At the AK13 level, monoclinic Ag3InO8P2 (C2/m) (+3% biaxial strain parallel to (001), zero out-of-plane strain) shows a mean electron effective mass of 0.50 m_e. According to PET-MAD-S 1.6 (machine-learned potential), hexagonal Ge2PbPt2 (P63/mmc) (remark: without LO-TO splitting) has a highest zone-center phonon frequency of 191 cm-1. At the DFT (PBEsol) level, BaCrPO6 (P312) shows a bulk modulus of 122 GPa. At the DFT (PBEsol) level, K2NiF4-type Ca2GeO4 (+0.75% isotropic strain within the (100) plane) shows a volume of 11.8 Å³/atom. When unstrained Ca2GeO4 (Pnma) is measured, the volume is 14.46 Å³/atom (295 K, diffraction). According to OFR2, trigonal Ge4Ir (P3121) (remark: doubtful: the average over energy may be far from the value at the Fermi level itself, and can even change the other way) has a density of states within about 0.4 eV of the Fermi level of 0.230 states/eV per atom. According to DFT (LDA), monoclinic C4H12Br4CuN2 (C2/c) (at 6 GPa) has a largest spin moment on one atom of 0.392 μB. According to hybrid DFT (HSE06), cubic CuPtScTl (F-43m) has a theoretical band gap of 0.00 eV. According to r²SCAN+D3(BJ), tetragonal Cu2F12Mg (P-4m2) (remark: doubtful) has a mean electron effective mass of 0.75 m_e.